First-principles data

Formula; Space group; Case; Theory; Remark; Result; expt.
CuAlS2; Pmc21; -; r²SCAN+rVV10; -; energy of formation -0.96 eV per atom; -
SiAs2O5; Cmc21; -; HSEsol; -; "calculated least direct gap 5.41 eV; calculated band gap with spin-orbit coupling 5.16 eV; density 3.23 g/cm³; energy above competing phases 38 meV/atom"; -
Zr3NiSi3; Cmcm; -; r2SCAN; -; energy of formation -0.96 eV per atom; -
Ti7WRu6; R-3; (12-32) surface; r2SCAN; -; surface energy 3.07 J/m²; -
SrZn7Sc16O32; P-43m; -; r²SCANh; -; net moment 0.00 μB per atom; -
Sc2GaAlTe6; P21/m; -; G0W0 with spin-orbit coupling; -; calculated band gap 1.72 eV; -
Hf11Nb5N16; I4mm; -; r2SCAN; -; calculated band gap 0.00 eV; -
NaOH; P4/nmm; -; r²SCAN+rVV10; -; volume 10.1 Å³ per atom; NaOH (P21/m): volume 10.98 Å³/atom (diffraction)
Ag2ZnSnTe3S; Cm; -; r²SCAN+rVV10; -; volume 29.1 Å³ per atom; -
(100)-oriented Ca3ScAlSiS8 surface; P21/c; -; r2SCAN; perhaps lowered by a distortion; surface energy 0.47 J/m²; -
LuAlO3; Pnma; -; r²SCAN, with faces that a learned potential relaxed and DFT didn't; -; formation energy of a 5 nm particle, from slabs that a learned potential relaxed and DFT didn't -3.454 eV per atom; -
Ti2FeNi13Zn8Ga2Al4; Amm2; -; r2SCAN; -; energy of formation -0.40 eV per atom; -
ScRh4Si2; P42/mnm; -; PBEsol; -; "density 8.30 g/cm³; energy above competing phases 169 meV/atom; states at Fermi level 0.50 per eV per atom"; -
(111)-oriented sulvanite-type Cu3TaTe4 surface; -; -; r²SCAN+rVV10; may be polar; surface energy 0.76 J/m²; -
YO; R-3m; -; r²SCAN+rVV10; -; net moment 0.00 μB per atom; -
Ta3C2; P-3m1; -; r2SCAN; -; volume 12.8 Å³ per atom; -